Simulation summary

According to r²SCAN, Sc36Co13In5 in C2/m has a V/N of 20.1 A^3/atom.

At the r2SCAN+rVV10 level, triclinic Cs8Cu16ZrV7Se32 in P1, no. 1 shows a V/N of 26.1 A^3/atom.

According to r²SCAN, Sc2Mg2Ag in I4/mmm has a V/N of 22.0 A^3/atom.

At the r2SCAN+rVV10 level, monoclinic ordered Mg0.4Hg0.2Zn0.4Se in C2, no. 5 shows a V/N of 25.0 A^3/atom.

At the r2SCAN+rVV10 level, kyawthuite (BiSbO4) shows a V/N of 12.9 A^3/atom. When it is measured, the volume is 12.86 Å³/atom (293 K, diffraction).

At the r²SCAN level, orthorhombic BaPtSn in Pnma, no. 62 shows a V/N of 26.4 A^3/atom.

According to r²SCAN, rhombohedral ErZrN2 in R-3m, no. 166 has a V/N of 12.8 A^3/atom.

At the HSE level, GaAlO3 in Pna21 shows a V/N of 9.6 A^3/atom.

At the HSEsol level, 4H-SiC shows a V/N of 10.2 A^3/atom. In experiments on SiC (R3m), the volume is 10.33 Å³/atom (diffraction).

According to r2SCAN+rVV10, monoclinic Bi2SbS4Br in C2/m, no. 12 has a V/N of 24.6 A^3/atom.

According to r2SCAN+rVV10, triclinic Cd31Be8NbTe40 in P1, no. 1 has a V/N of 31.6 A^3/atom.

At the r2SCAN+U level, rutile MoO2 in P4_2/mnm, no. 136 shows a V/N of 11.6 A^3/atom. In the lab, it shows a volume of 11.02 Å³/atom (diffraction).

At the optB88-vdW level, hexagonal Ta2Cr3Si in P6_3/mmc, no. 194 shows a V/N of 13.7 A^3/atom.

At the r2SCANh level, tetragonal Bi7Ga16NbS32 in I4, no. 79 shows a V/N of 24.6 A^3/atom.

According to r²SCAN, monoclinic Sr2Mg17H in C2, no. 5 (spin-restricted) has a V/N of 24.4 A^3/atom.

According to r²SCAN, tetragonal MgPd5S in P4/mmm, no. 123 has a V/N of 15.2 A^3/atom.